Simulation summary

monoclinic ordered Ga₀.₄Al₀.₆P (C2), in the Ga₂Al₃As₅ lattice
functional: HSE06@PBE
computed minimum direct energy gap: 2.539 eV

monoclinic NbTaC (P2/m), +1% (001) biaxial strain, out-of-plane dimension fixed
functional: DFT (PBEsol)
computed band gap: 0.0 eV

trigonal Al₂ScYO₆ (P-3m1), in the YLuAl₂O₆ lattice
functional: DFT (PBEsol)
lowest ω_opt(Γ) (< 0 if imaginary): 118.5 cm^-1

trigonal ordered ZnS₀.₅Se₀.₅ (P3m1), -1.6% isotropic strain within the (0001) plane
functional: PET-OMat-S (machine-learned potential)
cell volume per atom: 21 Å³ per atom

tetragonal CrMnBiO₆ (P4₂nm)
functional: PBE+U
largest local magnetic moment (spin contribution): 3.060 Bohr magnetons

trigonal ordered In₀.₅Sc₀.₂₅Al₀.₂₅N (P3m1)
functional: SevenNet-0 (machine-learned potential)
arithmetic mean of the Voigt and Reuss shear moduli: 52.26 GPa
E_Hill: 139.2 GPa
elastic stiffness constant C11: 214.7 GPa
elastic stiffness constant C12: 105.9 GPa
elastic stiffness constant C13: 95.20 GPa
elastic stiffness constant C33: 222.8 GPa

trigonal Al₃GaIn₂N₆ (P31m), P31m chemical order, 33% hetero-pairs
functional: PET-MAD-S 1.6+D3(BJ) (machine-learned potential)
formation enthalpy: -0.9 eV per atom

trigonal Ru₆CN₂ (P312)
functional: DFT (PBEsol)
density of electronic states g(E) within roughly 0.2 eV on either side of the Fermi level: 0.939 states/eV per atom

SnBa₃O₄, freestanding sheet, uniaxial strain ε_xx = +2%, x ∥ shortest lattice vector
functional: HSE06@PBE
computed minimum direct energy gap: 1.653 eV

ZrTi7N8 (P2/m)
functional: revPBE
remark: doubtful: it includes the strain energy of another functional's geometry
formation enthalpy: -1.5 eV per atom

Pb2CoHgO4 (P4/mmm)
functional: PET-OMat-S (machine-learned potential)
cell volume per atom: 19 Å³ per atom

monoclinic ordered InAs₀.₈Sb₀.₂ (Cm)
functional: PBE+D3
cell volume per atom: 31 Å³ per atom

monoclinic RhNiMg₂O₅ (Cc)
functional: r2SCAN meta-GGA
largest local magnetic moment (spin contribution): 1.720 Bohr magnetons

rhombohedral FePTe₃ (R-3)
functional: rev-vdW-DF2
formation enthalpy: 0.0 eV per atom

orthorhombic FeTeSe (Pmn2₁)
functional: DFT (PBE)
lowest ω_opt(Γ) (< 0 if imaginary): 121.8 cm^-1

cubic Ru₃Ta (Pm-3m)
functional: MACE-MPA-0 (machine-learned potential)
lowest ω_opt(Γ) (< 0 if imaginary): 68.31 cm^-1

YInSi2O7 (C2)
functional: r2SCAN meta-GGA
formation enthalpy: -3.0 eV per atom

ZrSiTe, sheet
functional: DFT (PBEsol)
electron work function: 4.7 eV

rhombohedral WCa₃O₆ (R-3), +2% isotropic strain within the (0001) plane
functional: r2SCAN meta-GGA
computed minimum direct energy gap: 3.685 eV

CaTiO2Cl2 (Pmm2)
functional: vdW-DF-cx
remark: doubtful
m_h* (harmonic average over directions): 1.781 m_e

LiNiOS (P3m1)
functional: r2SCAN meta-GGA
remark: doubtful: it includes the strain energy of another functional's geometry
formation enthalpy: -1.0 eV per atom

tetragonal SrGeCl₄ (P4/nmm), in the BaGeCl₄ lattice
functional: rev-vdW-DF2
computed minimum direct energy gap: 3.058 eV

rhombohedral BiSbSe₃ (R3m)
functional: SevenNet-l3i5+D3(BJ) (machine-learned potential)
arithmetic mean of the Voigt and Reuss shear moduli: 17.72 GPa
E_Hill: 46.13 GPa
elastic stiffness constant C11: 73.66 GPa
elastic stiffness constant C12: 30.27 GPa
elastic stiffness constant C13: 28.51 GPa
elastic stiffness constant C33: 41.77 GPa

B1 ZrN
functional: DFT (PBEsol)
elastic stiffness constant C44: 121.5 GPa
isotropic Poisson ratio (VRH): 0.253
polycrystalline longitudinal sound velocity: 8.082 km s⁻¹
polycrystalline transverse sound velocity: 4.649 km s⁻¹
Debye characteristic temperature from elastic data: 675.1 K
experiment: C44 = 138 GPa (295 K, neutron scattering), Poisson's ratio = 0.22 (sound velocity), Debye temperature = 515 K (B1, calorimetric, computed per mole of metal atoms, not per mole of all atoms, low-temperature specific heat)

violarite (FeNi2S4) (Fd-3m), -1.5% biaxial strain in the (110) plane, other dimensions held
functional: DFT (PBEsol)
computed band gap: 0.0 eV

monoclinic GeHf₂N₄ (Pm)
functional: HSE06@PBE
computed minimum direct energy gap: 2.412 eV

hexagonal TaTi (P-6m2)
functional: EAM (force field)
cell volume per atom: 18 Å³ per atom

orthorhombic CoW₂B₂ (Immm), uniaxial strain ε = -0.5% along [100]
functional: DFT (PBEsol)
density of electronic states g(E) within roughly 0.2 eV on either side of the Fermi level: 0.476 states/eV per atom
elastic strain energy: 0.379 meV atom⁻¹
uniaxial stress (tension positive): -2.192 GPa

tetragonal TaSbS₅ (I4mm)
functional: DFT (PBE)
cell volume per atom: 36 Å³ per atom

tetragonal Mo₂WTa₂ (I4mm), +0.75% isotropic strain within the (001) plane
functional: DFT (PBEsol)
cell volume per atom: 16 Å³ per atom

orthorhombic Re₃B (Cmcm), -0.75% isotropic strain within the (001) plane
functional: DFT (PBE)
density of electronic states g(E) within roughly 0.2 eV on either side of the Fermi level: 0.568 states/eV per atom

InGa2AlS6 (R3)
functional: DFT (PBE)
m_e*: 0.11 m_e